* WCrB8 [C2/m], +1.6% biaxial strain in the (010) plane: GGA-PBEsol lattice constant a 7.559 Å, lattice constant b 2.884 Å, lattice constant c 7.525 Å, density 6.599 g/cm³, mean distance to the nearest neighbour 1.859 Å, shortest distance from B to its first shell of neighbours 1.767 Å
* CuPt-ordered InSb0.5As0.5 [R3m]: GGA-PBEsol lattice constant a 4.460 Å, lattice constant c 21.88 Å, density 5.633 g/cm³, mean distance to the nearest neighbour 2.686 Å, shortest distance from Sb to its first shell of neighbours 2.775 Å, longest distance from Sb to its first shell of neighbours 2.823 Å
* LiCu4BiO4 [C2], -1.5% biaxial strain in the (001) plane: GGA-PBEsol lattice constant a 7.737 Å, lattice constant b 7.877 Å, lattice constant c 5.545 Å, density 6.831 g/cm³, mean distance to the nearest neighbour 1.882 Å, shortest distance from Li to its first shell of neighbours 1.955 Å
* Ga6AlP2As5 [R3m], -2% uniaxial strain along [0001]: r²SCAN lattice constant a 3.980 Å, lattice constant c 66.60 Å, density 4.809 g/cm³, mean distance to the nearest neighbour 2.397 Å, shortest distance from As to its first shell of neighbours 2.422 Å, longest distance from As to its first shell of neighbours 2.433 Å
* β-NaS: GGA-PBE lattice constant a 4.507 Å, lattice constant c 10.28 Å, density 2.022 g/cm³, mean distance to the nearest neighbour 2.538 Å, shortest distance from S to its first shell of neighbours 2.169 Å, longest distance from S to its first shell of neighbours 2.169 Å; vs expt.: a = 4.494, c = 10.228 Å (X-ray rotation and powder photographs), density = 2.05 g/cm³ (β, Li2O2 type)
* In3Cu5O4 [C2/m]: GGA-PBEsol lattice constant a 10.75 Å, lattice constant b 6.505 Å, lattice constant c 5.710 Å, density 6.366 g/cm³, mean distance to the nearest neighbour 1.977 Å, β of the conventional cell 108.4 °
* KLaMnO3 [C2/m]: PBE+U lattice constant a 13.91 Å, lattice constant b 4.041 Å, lattice constant c 7.388 Å, β of the conventional cell 104.2 °
* V2AlO4 [I4_1/amd]: GGA-PBE lattice constant a 5.847 Å, lattice constant c 8.321 Å, density 4.503 g/cm³, mean distance to the nearest neighbour 1.868 Å, shortest distance from O to its first shell of neighbours 1.788 Å, longest distance from O to its first shell of neighbours 1.788 Å
* high-temperature hexagonal CsCuCl3 [P6_3/mmc], external pressure of 2 GPa: GGA-PBE lattice constant a 7.057 Å, lattice constant c 5.894 Å, density 3.956 g/cm³, mean distance to the nearest neighbour 2.656 Å, shortest distance from Cl to its first shell of neighbours 2.437 Å, longest distance from Cl to its first shell of neighbours 2.437 Å; vs expt.: CsCuCl3 (α, P63/mmc) at ambient pressure: a = 7.229, c = 6.149 Å (single crystal, 470 K, X-ray diffraction)
* WMoSi2C4 [P3m1], (0001)-plane biaxial strain: +1%: GGA-PBEsol lattice constant a 3.122 Å, lattice constant c 10.95 Å, density 6.898 g/cm³, mean distance to the nearest neighbour 1.924 Å, shortest distance from W to its first shell of neighbours 2.009 Å, longest distance from W to its first shell of neighbours 2.097 Å
* ordered Hf0.5Ti0.5Si2 [Amm2], ε_[001] = -0.5%, uniaxial: GGA-PBE lattice constant a 3.624 Å, lattice constant b 3.623 Å, lattice constant c 14.09 Å, density 6.081 g/cm³, mean distance to the nearest neighbour 2.543 Å, shortest distance from Hf to its first shell of neighbours 2.685 Å
* ZnScZr2 [Pmm2], external pressure of 6 GPa: GGA-PBEsol lattice constant a 3.130 Å, lattice constant b 5.054 Å, lattice constant c 4.759 Å, density 6.460 g/cm³, mean distance to the nearest neighbour 2.845 Å, mean distance from the Zn site to its 12 nearest neighbours 3.037 Å
* CoFe [Cmmm]: GGA-PBE lattice constant a 2.835 Å, lattice constant b 4.016 Å, lattice constant c 12.07 Å, density 8.320 g/cm³, mean distance to the nearest neighbour 2.449 Å, shortest distance from Co to another atom 2.443 Å; vs expt.: CoFe (wairauite, Pm-3m): density = 8.23 g/cm³ (calculated from X-ray cell)
* PbTi2SnO6 [P4/mmm], external pressure of 3 GPa: r²SCAN lattice constant a 3.906 Å, lattice constant c 7.811 Å, density 7.214 g/cm³, mean distance to the nearest neighbour 2.111 Å, shortest distance from O to its first shell of neighbours 1.942 Å, longest distance from O to its first shell of neighbours 1.963 Å
* rutile ZnF2 [P42/mnm], +1.5% uniaxial strain along [001]: GGA-PBE lattice constant a 4.764 Å, lattice constant c 3.227 Å, density 4.688 g/cm³, mean distance to the nearest neighbour 2.050 Å, shortest distance from F to its first shell of neighbours 2.050 Å, longest distance from F to its first shell of neighbours 2.084 Å; vs expt.: unstrained ZnF2 (P42/mnm): density = 4.95 g/cm³ (298 K); unstrained ZnF2 (rutile, P42/mnm): a = 4.72, c = 3.14 Å
* Pt6GeAl [P4/mmm], at 1.5 GPa: GGA-PBEsol lattice constant a 3.881 Å, lattice constant c 7.797 Å, density 17.95 g/cm³, mean distance to the nearest neighbour 2.733 Å
* SbGaSe2Te [Pm], ε_[100] = +1.5%, uniaxial: PBE+D3(BJ) lattice constant a 7.013 Å, lattice constant b 3.900 Å, lattice constant c 9.603 Å, density 6.208 g/cm³, mean distance to the nearest neighbour 2.735 Å, shortest distance from Ga to its first shell of neighbours 2.571 Å
* K5Sr2As3 [I4/mmm]: GGA-PBE lattice constant a 5.470 Å, lattice constant c 24.66 Å, density 2.681 g/cm³, mean distance to the nearest neighbour 3.397 Å
* AlCu [Pm-3m], external pressure of 6 GPa: GGA-PBE lattice constant a 2.944 Å, density 5.891 g/cm³, mean distance to the nearest neighbour 2.550 Å, shortest distance from Al to its first shell of neighbours 2.550 Å, longest distance from Al to its first shell of neighbours 2.550 Å, change in volume -4.213 %; vs expt.: AlCu (body-centered orthorhombic) at ambient pressure: density = 5.13 g/cm³
* Pd2Ni3Si3As6 [I-43m]: GGA-PBE lattice constant a 9.973 Å
* Co2TiAl4 [Cm]: r²SCAN lattice constant a 9.161 Å, lattice constant b 2.849 Å, lattice constant c 7.133 Å, density 4.886 g/cm³, mean distance to the nearest neighbour 2.497 Å, β of the conventional cell 92.54 °
* SnGeSi2O8 [Imm2]: GGA-PBEsol lattice constant a 6.179 Å, lattice constant b 6.321 Å, lattice constant c 5.761 Å, density 5.543 g/cm³, mean distance to the nearest neighbour 1.812 Å
* MnAuNiIn [F-43m]: GGA-PBEsol lattice constant a 6.264 Å, density 11.49 g/cm³, mean distance to the nearest neighbour 2.713 Å, shortest distance from In to its first shell of neighbours 2.713 Å, longest distance from In to its first shell of neighbours 2.713 Å
* Ga4AlP3As2 [Cm]: GGA-PBEsol lattice constant a 12.97 Å, lattice constant b 3.912 Å, lattice constant c 9.582 Å, density 4.309 g/cm³, mean distance to the nearest neighbour 2.376 Å, β of the conventional cell 119.5 °
* WPt6Al6 [Cm], -1% biaxial strain in the (001) plane: GGA-PBEsol lattice constant a 10.27 Å, lattice constant b 7.623 Å, lattice constant c 6.418 Å, density 12.32 g/cm³, mean distance to the nearest neighbour 2.519 Å, shortest distance from W to its first shell of neighbours 2.619 Å
* CuCrS2 [R-3m]: GGA-PBEsol lattice constant a 3.467 Å, lattice constant c 20.29 Å, density 4.239 g/cm³, mean distance to the nearest neighbour 2.183 Å, shortest distance from S to its first shell of neighbours 2.123 Å, longest distance from S to its first shell of neighbours 2.364 Å; vs expt.: a = 3.482, c = 18.686 Å (rhombohedral)
* Pb3HgVP4 [P-43m], external pressure of 8 GPa: GGA-PBEsol lattice constant a 5.980 Å, density 7.741 g/cm³, mean distance to the nearest neighbour 2.461 Å, shortest distance from V to its first shell of neighbours 2.179 Å, longest distance from V to its first shell of neighbours 2.179 Å, change in volume -10.88 %
* MgZnO2 [C2/m]: GGA-PBEsol lattice constant a 9.952 Å, lattice constant b 3.001 Å, lattice constant c 8.473 Å, density 5.297 g/cm³, mean distance to the nearest neighbour 2.106 Å, β of the conventional cell 115.3 °
* SnSi4C3Ge2 [R3m], external pressure of 8 GPa: DFT-LDA lattice constant a 3.341 Å, lattice constant c 43.59 Å, density 4.874 g/cm³, mean distance to the nearest neighbour 1.991 Å
* VNbO4 [Cmmm], (001)-plane biaxial strain: +1%: r²SCAN lattice constant a 6.635 Å, lattice constant b 6.744 Å, lattice constant c 3.000 Å, density 5.142 g/cm³, mean distance to the nearest neighbour 1.996 Å, shortest distance from V to its first shell of neighbours 2.000 Å
* TaNbO5 [Pm], ε_[001] = +2%, uniaxial: DFT-LDA lattice constant a 3.790 Å, lattice constant c 6.848 Å, density 6.303 g/cm³, longest distance from O to its first shell of neighbours 2.231 Å, mean transverse strain -0.907 %
* B20 CoGe [P2_13], external pressure of 4 GPa: r²SCAN lattice constant a 4.546 Å, density 9.300 g/cm³, mean distance to the nearest neighbour 2.350 Å, shortest distance from Co to its first shell of neighbours 2.350 Å, longest distance from Co to its first shell of neighbours 2.790 Å, change in volume -2.106 %; vs expt.: CoGe (Ni3Sn4 type, C2/m) at ambient pressure: density = 8.24 g/cm³ (pycnometric); CoGe (cubic B20 (FeSi type), P213) at ambient pressure: a = 4.631 Å (powder, earlier published value)